Simulation summary

rSCAN run on brucite-type H2CdO2, neutral vacancy on the Cd sublattice, -1.6% biaxial epitaxial strain on (0001) (ordered-phase indexing), 45-atom simulation cell finished: computed largest energy gap near the Fermi level = 2.263 eV, computed electronic gap between occupied and empty levels = 0.000 eV; vs experiment: H2CdO2 (P-3m1): band gap 4.45 eV (nanostructure, 40 nm, optical absorption)
LAK run on TiTa2NbC4 [Cmmm, orthorhombic] (remark: doubtful: it includes the strain energy of another functional's geometry) finished: enthalpy of formation = -0.7 eV per atom
r2SCAN run on Ga3AlN4 [Cm], (010) surface, 6.4 Å film finished: computed E_g = 2.4 eV; vs experiment: Ga3AlN4 (alloy, P63mc): band gap 3.95 eV (film, 106 nm, 300 K, spectroscopic ellipsometry)
PBE run on SnGeO4 [P21/c, monoclinic], (010) surface plane, 4.7 Å thick film finished: E_vac − E_VBM = 8.2 eV